We ran DFT-r2SCAN on TiPdAl2 [Fm-3m] (pressure: 4.5 GPa) (remark: doubtful) and found that its largest local spin magnetic moment μ_spin is 1.403 μB.
We ran DFT-PBEsol on GeSSe [P1] and found that its CBM effective mass is 0.73 m₀.
We ran LDA+U on MnNb2O6 [P42/mnm] and found that its calculated band gap is 1.0 eV.
We ran DFT-PBEsol on wurtzite indium(III) arsenide [P63mc] and found that its calculated density is 5.586 g/cm³, its mean nearest-neighbour distance is 2.634 angstrom, its lattice parameter a is 4.296 angstrom, its c-axis lattice parameter is 7.059 angstrom and its mean bond length between the In site and its 4 nearest neighbours is 2.636 angstrom. When InAs (P63mc) is measured, a = 4.274 Å (wurtzite). When InAs (zincblende, F-43m) is measured, the density is 5.667 g/cm³.
When Ba3HfSn2O9 [P4/mmm] (-1% isotropic strain within the (001) plane) is calculated with optB88-vdW, the atomic volume is 15 Å3/atom.
We ran DFT-PBE on ordered NaZnAs0.25P0.75 [P-43m] (remark: doubtful: the gap is so narrow that the bands may be inverted) and found that its CBM effective mass is 0.03 m₀.
We ran AM05 on silver aluminium sulfide [P3m1] (remark: doubtful) and found that its CBM effective mass is 0.38 m₀.
When ordered CdS0.2Se0.8 [R3m] is calculated with DFT-PBEsol, the atomic volume is 28 Å3/atom.
We ran DFT-PBEsol on silver ferrite [C2/m] and found that its average DOS within approximately ±0.4 eV of the Fermi level is 0.751 states/eV per atom and its largest local spin magnetic moment μ_spin is 1.438 μB.
We ran PBE0@PBE on ordered In0.125Ga0.625Al0.25Te [P3m1] and found that its calculated minimum vertical band gap is 1.792 eV.
When Si7C [P-43m] (+0.8% isotropic strain within the (111) plane) is calculated with PW91, the average DOS within approximately ±0.2 eV of the Fermi level is 0.048 states/eV per atom.
When AlVAs2I2 [Cm] is calculated with PBE+D3(BJ), the magnetization M is 0.1 μ_B/atom.
We ran DFT-PBE on a freestanding sheet of ordered Mg0.5Cd0.5Br2 and found that its ionization potential is 7.2 eV.
We ran DFT-PBEsol on Ir3Pt [Imm2] and found that its atomic volume is 14 Å3/atom.
When fct iron platinum is calculated with LAK, the average DOS within approximately ±0.2 eV of the Fermi level is 0.619 states/eV per atom, the mean magnitude of the group velocity on the Fermi surface is 5.156 10⁵ m/s, the spin polarisation near the Fermi level is -62.95 % and the largest local spin magnetic moment μ_spin is 3.377 μB. When it is measured, the ordered moment is 2.8 μB (for Fe, by neutron diffraction, on a bulk sample).
We ran GFN1-xTB (tight binding) on rutile TiO2 [P42/mnm] (-1% biaxial strain in the (001) plane) and found that its E_strain is 1.469 meV/atom and its average in-plane stress (tensile positive) is -2.575 GPa.
When 8H-silicon carbide (+1% isotropic strain within the (0001) plane) is calculated with DFT-PBEsol, the ε⊥ (normal to the (0001) plane) is -0.211 %.
When V2MoRu [Fm-3m] (pressure: 1.5 GPa) is calculated with DFT-r2SCAN, the atomic volume is 14 Å3/atom.
When Ba2ZrSnO6 [Fm-3m] is calculated with DFT-r2SCAN, the atomic volume is 14 Å3/atom.
When cubic Laves phase NaAu2 (-1% isotropic strain within the (001) plane) is calculated with PET-MAD-S 1.6 (machine-learned potential) (remark: without LO-TO splitting), the ω_max(Γ) is 202 cm⁻¹.
When B4P2AsSb [Pmm2] (ε_[001] = +2%, uniaxial) is calculated with GFN1-xTB (tight binding), the atomic volume is 13 Å3/atom.
We ran DFT-PBE on NaLaZr2O6 [P4/mmm] and found that its single-crystal elastic constant C33 is 315.6 GPa, its single-crystal elastic constant C44 is 56.44 GPa, its Poisson's ratio (Voigt–Reuss–Hill average) is 0.293, its longitudinal sound speed in the polycrystalline material is 7.059 km/s, its transverse wave speed cT in a polycrystalline solid is 3.818 km/s and its ΘD (elastic) is 524.4 K.
We ran DFT-PBE on ZrTi2Mo2N5 [C2/m] (-3% isotropic strain within the (001) plane) and found that its average DOS within approximately ±0.2 eV of the Fermi level is 0.441 states/eV per atom, its E_strain is 37.06 meV/atom and its average in-plane stress (tensile positive) is -19.83 GPa.
We ran PET-OMat-S (machine-learned potential) on ordered Ge0.2Si0.8 [C2/m] and found that its atomic volume is 21 Å3/atom.
When TaNbC [P3m1] (P3m1 order with 10% unlike pairs) is calculated with DFT-PBE, the atomic volume is 14 Å3/atom.
We ran DFT-HSE06 on orthorhombic perovskite BTO and found that its calculated band gap is 3.6 eV. Experimentally, BaTiO3 (perovskite) has a band gap of 3.4 eV (thermal gap (electron-hole ionisation enthalpy), extrapolated to 0 K).
We ran DFT-PBE on RuNiAl2 [P4/mmm] (ε_[001] = +0.8%, uniaxial) and found that its mean transverse normal strain is -0.221 %.
When a freestanding sheet of ordered Zr0.5Ti0.5SnS4 (biaxial strain ε∥ = +3%) is calculated with DFT-PBEsol, the ionization potential is 6.7 eV.
When HfRuWN3 [I4mm] is calculated with revPBE (remark: doubtful: it includes the strain energy of another functional's geometry), the enthalpy of formation is -0.1 eV atom⁻¹.
We ran DFT-PBE on cubic barium sulfate and found that its enthalpy of formation is -2.0 eV atom⁻¹. As measured, BaSO4 (barite, Pnma) has a formation enthalpy of -1465 kJ/mol (298 K).
When CaF2 [Fm-3m] (+2% biaxial strain in the (001) plane) is calculated with DFT-PBE, the atomic volume is 14 Å3/atom. Experiment gives unstrained CaF2 (Fm-3m) a volume of 13.58 Å³/atom (diffraction).
When Ge2SbAlTe5 [P3m1] (P3m1 configuration, 10% heteroatomic pairs) is calculated with rev-vdW-DF2, the average DOS within approximately ±0.4 eV of the Fermi level is 0.348 states/eV per atom and the relative energy vs. the P3m1 ordering with 20% heteroatomic pairs is 22.65 meV/atom.